Calculated properties

- tetragonal MgMoPd6 (space group P4/mmm): PET-OMAD-S (machine-learned potential) c44 99.35 GPa, ν_VRH 0.305, longitudinal acoustic velocity (polycrystalline average) 5.153 km s⁻¹, S-wave velocity of the polycrystalline material 2.731 km s⁻¹, Debye temperature derived from elastic moduli 370.9 K
- Sr2PBr (space group I41/amd): r²SCAN volume per atom 31.5 Å3/atom
- AuCd-type MoIr, -2% biaxial strain in the (001) plane: PBEsol electronic density of states near the Fermi level (within about 0.2 eV) 0.685 states/eV per atom, mean Fermi velocity ⟨v_F⟩ 5.579 10⁵ m/s, strain energy per atom 27.93 meV atom⁻¹, ⟨σ_∥⟩ (tension positive) -15.99 GPa
- monoclinic SnHfGe2O7 (space group C2): r2SCAN+D3(BJ)-ATM computed bandgap 3.31 eV
- tetragonal Cu2ZnCl4 (space group I-42m): optB88-vdW electron effective mass m* 0.31 m_e
- trigonal Li2TiN2 (space group P-3m1): PET-MAD-S 1.6+D3(BJ) (machine-learned potential) volume per atom 8.6 Å3/atom
- monoclinic Mg4HgZnO6 (space group C2/m): r2SCAN-L (remark: doubtful: it includes the strain energy of another functional's geometry) formation energy -2.14 eV per atom
- tetragonal LaCd2HgSi (space group I4mm): HISS volume per atom 23.3 Å3/atom
- wurtzite AlN (space group P63mc), +1.5% shear strain between [1-100] and [11-20]: r2SCANh computed bandgap 5.64 eV; vs measured: unstrained AlN (hexagonal, P63mc): band gap 6.28 eV (0 K)
- monoclinic SnSi3Ge6 (space group Cm), +1.12% shear strain between [010] and [100]: GFN1-xTB (tight binding) lowest zone-centre optic mode frequency (negative when imaginary) 38.29 1/cm
- LaNiRuSi2 (space group I-4m2): r²SCAN volume per atom 17.1 Å3/atom
- full-Heusler ScPd2Sn, +3% uniaxial strain along [001], other dimensions held: HSE06 electronic density of states near the Fermi level (within about 0.2 eV) 0.370 states/eV per atom, mean Fermi velocity ⟨v_F⟩ 6.507 10⁵ m/s
- tetragonal Nb3Au2 (space group I4/mmm), +2.4% biaxial strain in the (001) plane: r²SCAN volume per atom 18.2 Å3/atom; vs measured: unstrained Nb3Au2 (I4/mmm): volume 17.34 Å³/atom (diffraction)
- hexagonal BaAs (space group P-62m): AK13 electron effective mass m* 0.47 m_e
- monoclinic Hf2ZrPtS8 (space group C2/m): MACE-MPA-0 (machine-learned potential) formation energy -1.16 eV per atom
- BeCdZn2Te4 (space group P-4m2): PET-OMat-S (machine-learned potential) formation energy -0.42 eV per atom
- tetragonal CoPdCu2N (space group P4/mmm): PET-OMat-S (machine-learned potential) (remark: without LO-TO splitting) ω_max(Γ) 673 1/cm
- tetragonal Y4Ti4Ga3Ge (space group I4mm): PBEsol formation energy -0.52 eV per atom
- orthorhombic Cd3Se2Te (space group Imm2): HSE06 formation energy -0.70 eV per atom
- orthorhombic FeNi3B2 (space group Fmm2): r²SCAN (remark: not the ground state) lowest zone-centre optic mode frequency (negative when imaginary) 118.0 1/cm
- monoclinic TaNO (space group C2/m), -4.5% uniaxial strain along [001], other dimensions held: r²SCAN static dielectric constant κ 43.5
- trigonal GaB2P3 (space group P3m1): PET-OMAD-S (machine-learned potential) (remark: doubtful: the cell isn't fully relaxed) directionally averaged lattice thermal conductivity κ_L at room temperature 64.67 W m⁻¹ K⁻¹, κ_L (⊥ c, 300 K) 78.35 W m⁻¹ K⁻¹, κ_L along the c axis at room temperature 37.30 W m⁻¹ K⁻¹, orientation-averaged phonon thermal conductivity at room temperature for isotopically pure material 69.03 W m⁻¹ K⁻¹
- orthorhombic Nb2VAlN2 (space group Imm2): PBEsol+DMFT computed bandgap 0.00 eV
- RuAl2 (space group Fm-3m): LDA lowest zone-centre optic mode frequency (negative when imaginary) 269.6 1/cm
- zircon-type ZrSiO4: HSE06+BSE binding energy E_bind of the lowest momentum-direct exciton 0.900 eV, energy of the first bright exciton 5.841 eV, refractive index at λ = 589 nm from the Bethe–Salpeter equation 2.037; vs measured: refractive index 1.96 (zircon, at 589 nm, average over directions)
- cubic Sc2PdAg (space group Fm-3m): PBEsol bulk elastic modulus 108 GPa
- K3P (space group P63/mmc), +3.6% biaxial strain in the (0001) plane, other dimensions held: vdW-DF-cx strain energy per atom 10.80 meV atom⁻¹, ⟨σ_∥⟩ (tension positive) 1.270 GPa
- monoclinic Ba2V3O9 (space group P21), +0.75% uniaxial strain along [001]: r²SCAN (remark: without LO-TO splitting) ω_max(Γ) 946 1/cm
- Nb2P3 (space group P-6m2): r²SCAN formation energy -0.79 eV per atom
- monoclinic Cs3RbAu2Bi2 (space group Pm): r²SCAN electron effective mass m* 0.24 m_e
- rhombohedral CrTiCN (space group R3m), at 7.5 GPa: PBEsol volume per atom 8.7 Å3/atom
- monoclinic Al3In3SbAs5 (space group Cm): r²SCAN mean separation ⟨d⟩ between indium and its 4 closest neighbors 2.710 Å, mean separation ⟨d⟩ between aluminum and its 4 closest neighbors 2.553 Å